formula  symmetry  system  method  remark  result  measured
HfO₆SiSn  P2  -  DFT-PBEsol  doubtful  hole effective mass (harmonic mean over directions) 2.916 mₑ  -
WMo2S6  -  sheet  DFT-PBEsol  -  IP 5.93 eV  -
ordered Ge₁.₅Si₁.₅N₄  P6̄  substitutional carbon on the nitrogen site (C_N) (next to 3 Ge), site fraction 1/16  DFT-PBE  -  computed largest energy gap near the Fermi level 1.694 eV; computed gap between the highest occupied and lowest unoccupied levels 0.389 eV  -
CGeSi₂  P3m1  (112̄0) face, thickness t = 8.6 Å  DFT-r2SCAN  -  computed lowest direct bandgap 0.322 eV  -
Br₄F₂Mg₃  I4/mmm  (100) face, thickness t = 7.7 Å  DFT-PBEsol  -  mean nearest-neighbour distance 2.256 Å; extent of the slab's atomic coordinates along the surface normal 7.885 Å; separation of the closest pair of atoms 1.887 Å  -
GePb  F4̄3m  (110) face, thickness t = 11.4 Å  DFT-PBE  doubtful  DOS within ~0.2 eV of EF 0.233 states/eV per atom  -
AuGaS₃  Cc  -  DFT-PBE  -  volume 22.3 Å³ per atom  -
Ge2SiC  Pmn21  (100) surface, 7.7 Å film  r2SCAN+SOC  -  computed energy band gap 0.00 eV  -
ordered BiSbSe₀.₅Te₂.₅  -  free-standing 2D crystal  DFT-r2SCAN  doubtful  IP 5.30 eV  -
CdMg₃Te₆Zn₂  P31m  -  DFT-PBEsol  doubtful  static dielectric constant ε0 9.7  -
Ge₂Si₄W₃  C2/m  (010) face, thickness t = 9.2 Å  DFT-PBEsol  -  surface formation energy 2.30 J m-2  -
β-gallium(III) oxide  -  (100) face, thickness t = 11.9 Å  PBE+D3(BJ)  -  E_vac − E_CBM 4.96 eV  electron affinity = 4 eV (single crystal, (100) face, photoemission spectroscopy)
CrF₆Rb₂  Fm3̄m  -  LAK  -  computed energy band gap 0.00 eV  -
CuNi  P6̄m2  (112̄0) face, thickness t = 7.4 Å  DFT-PBEsol  -  electron work function 4.67 eV  -
MgMnNi₄Sn₂  P4/mmm  -  DFT-PBE  -  volume 14.3 Å³ per atom  -
titania  Pnma  (001) face, thickness t = 9.0 Å  DFT-PBEsol  -  IP 6.65 eV  TiO2 (P42/mnm): ionisation energy = 7.57 eV (single crystal, (001) face, UPS work function plus XPS valence-band edge)
magnesium metagermanate  Cm  substitutional gallium on the germanium site (Ga_Ge) (6-fold site), with 25% gallium  PBE+D3(BJ)  -  total spin moment per cell 1 μ_B  -
Ti  Fm-3m  (110) surface, 11.5 Å film  DFT-PBEsol  -  surface formation energy 2.08 J m-2  Ti (phase not stated): mean surface energy = 1.7 J/m² (high temperature, printed temperature unit doubtful)
Zr5AsSb3  P63/mcm  -  DFT-PBE  -  DOS within ~0.4 eV of EF 0.530 states/eV per atom  -
SSe₃SnZr  Cm  substitutional tantalum on the zirconium site (Ta_Zr) (site 2 of 2), site fraction 1/6  SCAN  -  computed largest energy gap near the Fermi level 0.454 eV; computed gap between the highest occupied and lowest unoccupied levels 0.000 eV  -
CsCl-type MnZn  -  substitutional aluminum on the zinc site (Al_Zn), site fraction 1/16  DFT-PBE  -  ΔE_sub -0.18 eV  -
BC₂Sc₂  I4/mmm  -  DFT (LDA)  doubtful: it includes the strain energy of another functional's geometry  enthalpy of formation -0.62 eV atom⁻¹  -
Li3Cd  Fm-3m  (110) surface, 7.0 Å film  DFT (LDA)  -  electron work function 3.14 eV  -
HfGeTe4  Cmc21  -  PET-MAD-S 1.6 (machine-learned potential)  -  enthalpy of formation -0.54 eV atom⁻¹  -